DFT results

We ran SCAN on monoclinic Pb3Bi(PO4)3 in Cc and found that its computed Eg^dir is 4.18 eV.

When orthorhombic silver pyrovanadate in Pbca (structure relaxed at the r²SCAN level) is calculated with G0W0 from r²SCAN, the computed Eg^dir is 2.75 eV.

We ran PBE0 on BaGa2Ge2O8 in P21/c and found that its computed Eg^dir is 6.07 eV.

We ran DD-r²SCANH with spin-orbit coupling on cubic cesium tellurium iodide in Fm-3m (after r2SCAN+rVV10 structural relaxation) and found that its computed Eg^dir is 2.30 eV.

When monoclinic CsCdInTe3 in C2/c is calculated with revPBE, the computed Eg^dir is 1.20 eV. When it is measured, the band gap is 1.78 eV (direct).

When w-aluminum nitride is calculated with DFT-r2SCAN, the computed Eg^dir is 4.93 eV. Measurements on it find a band gap of 6.2 eV (adamantine, 300 K).

When Na2SiO3 in Cmc21 is calculated with DFT-HSE06, the computed Eg^dir is 5.96 eV.

We ran DFT-PBEsol on double perovskite strontium yttrium niobate and found that its computed Eg^dir is 3.42 eV. In experiments on Sr2YNbO6 (P21/c), the band gap is 3.9 eV (powder, diffuse reflectance).

When tetragonal silver aluminum telluride in I-42d (after r2SCAN+rVV10 structural relaxation) is calculated with DD-RSH-CAM with spin-orbit coupling, the computed Eg^dir is 2.28 eV. Experimentally, AgAlTe2 (I-42d) has a band gap of 2.2 eV (chalcopyrite).

We ran r²SCAN0 on monoclinic cobalt diphosphide in P21/c (structure relaxed at the r²SCAN level) and found that its computed Eg^dir is 1.40 eV. In experiments on it, the band gap is 0.34 eV (powder, temperature dependence of resistivity).

We ran G0W0 from r²SCAN on monoclinic Ba2GaSe4 in P21/c (after r2SCAN+rVV10 structural relaxation) and found that its computed Eg^dir is 2.53 eV. As measured, it has a band gap of 1.63 eV (UV/vis/NIR diffuse reflectance).

When rocksalt samarium monotelluride in Fm-3m (4f in valence, r2SCAN+U-relaxed structure) is calculated with B3LYP, the computed Eg^dir is 1.40 eV. Experimentally, SmTe (Fm-3m) has a band gap of 0.65 eV.

We ran PBE+D3 on orthorhombic perovskite NaOsO3 and found that its computed Eg^dir is 0.23 eV. In the lab, it shows a band gap of 0.1 eV (extrapolated to 0 K, by optical conductivity).

When rocksalt silver(I) fluoride is calculated with PBE0, the computed Eg^dir is 3.81 eV. As measured, it has a smallest direct gap of 4.63 eV (single crystal, direct transition at zone centre).

We ran DD-RSH-CAM with spin-orbit coupling on monoclinic CsSbSe2 in P21/c (after r2SCAN+rVV10 structural relaxation) and found that its computed Eg^dir is 2.58 eV.

We ran PBE0 on monoclinic chromium tetraphosphide in C2/c and found that its computed Eg^dir is 1.94 eV.